Simulation summary

GaAl₄AsSb₄(010) surface in P1, d_slab = 8.7 Å by GGA-PBE -> E_vac − E_VBM 4.88 eV
Ga₅AlP₆ in P3m1, Cd_Al center, substituted fraction x = 1/4 by HSEsol -> theoretical maximum gap around the Fermi energy 1.833 eV, theoretical HOMO-LUMO energy gap ΔEHL 0.000 eV
BaSrRuO4 in I4mm by MACE-MPA-0 (machine-learned potential) -> elastic stiffness coefficient c44 38.99 GPa
Hf₅TiC₆ in C2/m by GGA-PBEsol -> lattice parameter a 10.70 Å, unit cell dimension b 3.229 Å, unit cell dimension c 9.126 Å, theoretical density 11.79 g/cm^3, mean nearest-neighbour distance 2.258 Å, conventional-cell β 115.3 deg
MnTiAsSb in P3m1 by MACE-MPA-0 (machine-learned potential) -> elastic stiffness coefficient c44 83.78 GPa, VRH Poisson's ratio 0.211, longitudinal wave velocity of the polycrystalline aggregate 4.468 km/s, speed of sound (shear waves, polycrystal) 2.705 km/s, θD from the mean sound velocity 334.1 K
B2 NiAl in Pm-3m, Ge_Al center, substituted fraction x = 1/16 by GGA-PBE (remark: doubtful: it includes the strain energy of another functional's geometry) -> substitution energy 1.26 eV
Zr3TiSe8 in Pmm2, sheet, 1 layer by r2SCAN meta-GGA (remark: doubtful) -> electron affinity (EA) 5.49 eV
Ti2SiGe in P2/m, (110) surface, 9.1 Å film by GGA-PBE -> mean nearest-neighbour distance 2.589 Å, distance between the top and bottom atomic planes of the slab 7.454 Å, separation of the closest pair of atoms 2.538 Å
K₂TaNbO₆ in P4/mmm, neutral V_K center, 40-atom host supercell, chemical potentials taken from the elemental phases by MACE-MPA-0 (machine-learned potential) -> ΔEf 3.33 eV
WTiTe3Se, sheet by WC -> density of electronic states g(E) within roughly 0.4 eV on either side of the Fermi level 0.634 states/eV per atom, ΔE_mix vs. isostructural 2D WTiTe₄ and 2D WTiSe₄ -14.98 meV atom⁻¹
zincite (ZnO) by HSE06@PBE -> theoretical Eg (direct) 2.449 eV; vs experiment: band gap 3.3 eV (298 K)
HfZrO4 in Pc, (010) surface, 10.1 Å film by GGA-PBEsol -> electron affinity (EA) 3.67 eV
NaYF₄ in R-3m by HSE06@PBE -> theoretical maximum gap around the Fermi energy 8.896 eV, theoretical HOMO-LUMO energy gap ΔEHL 8.896 eV
SrCu₂Sb₂(100) surface in P4/nmm, d_slab = 4.5 Å by r2SCAN meta-GGA -> surface energy 0.59 J/m2
BN in P-6m2 by rev-vdW-DF2 -> lattice parameter a 2.511 Å, unit cell dimension c 6.478 Å; vs experiment: a = 2.504, c = 6.661 Å (α, hexagonal)
In, thin (001)-oriented layer, t ≈ 11 Å, outermost In atoms replaced with Ag by GGA-PBE -> workfunction 4.14 eV
InGaS₃(11-20) surface in R3c, d_slab = 9.5 Å by r2SCAN meta-GGA -> theoretical electronic band gap 1.50 eV; vs experiment: bulk InGaS3 (P61): band gap 2.73 eV (imaging spectroscopic ellipsometry)
PtCo2Si6 in Immm, (001) surface, 11.4 Å film by GGA-PBEsol -> mean nearest-neighbour distance 2.295 Å, distance between the top and bottom atomic planes of the slab 9.581 Å, separation of the closest pair of atoms 2.236 Å
MoFeAl6 in C2/m, (010) surface, 3.6 Å film by GGA-PBEsol (remark: doubtful) -> workfunction 3.94 eV
Sc₄YN₅(100) surface in C2/m, d_slab = 14.1 Å by GGA-PBE -> E_vac − E_VBM 3.81 eV
ZnSiN₂(11-20) surface in R3m, d_slab = 7.7 Å by GGA-PBE -> theoretical Eg (direct) 1.194 eV
Au₄Pb₂As₂PSb in Cm by RPBE (remark: doubtful: it includes the strain energy of another functional's geometry) -> energy relative to the composition-weighted average of Au₄Pb₂P₃Sb and Au₄Pb₂As₃Sb in their Cm forms 7.146 meV atom⁻¹
SrPbTi2O6 in I4mm, Ga substituting for Pb, 1 in 4 by PET-OMat-S (machine-learned potential) -> substitution energy 0.70 eV
ZnCd₃O₄ in P-43m by GGA-PBE -> energy relative to the composition-weighted average of ZnO and CdO in their F-43m forms 12.98 meV atom⁻¹
Rb₄IrAuC₄(11-20) surface in P-3m1, d_slab = 5.5 Å by GGA-PBE -> theoretical electronic band gap 0.28 eV
Be₉MgGa₂ in P-62m by PET-OMAD-S (machine-learned potential) -> cell volume per atom 11.0 Å3/atom
Cd4ZnSe5 in I-4m2 by GGA-PBEsol -> elastic stiffness coefficient c13 48.09 GPa, elastic stiffness coefficient c33 69.12 GPa, elastic stiffness coefficient c44 23.71 GPa, VRH Poisson's ratio 0.360
InGaAlAs3 in P3m1, Si substituting for Al, 25% Si by r2SCAN meta-GGA (remark: doubtful) -> total spin moment per cell 0.442 μ_B, max. atomic spin moment ms 0.071 μ_B
Al2SeS in P-6m2, Br substituting for Se, 1 in 8 by HSE06 hybrid DFT (remark: doubtful) -> total spin moment per cell 0.500 μ_B, max. atomic spin moment ms 0.025 μ_B
TiH₂, thin (111)-oriented layer, t ≈ 8 Å, outermost H atoms replaced with I by optB86b-vdW -> workfunction 3.05 eV
AgSe in F-43m, Cd_Ag center, substituted fraction x = 1/16 by GGA-PBE -> substitution energy -1.24 eV
rutile-type MgF₂, neutral V_Mg center, Mg-rich chemical potentials, 24 atoms per supercell, biaxial ε∥ = +1.5% in (001) by GGA-PBE -> ΔEf 12.61 eV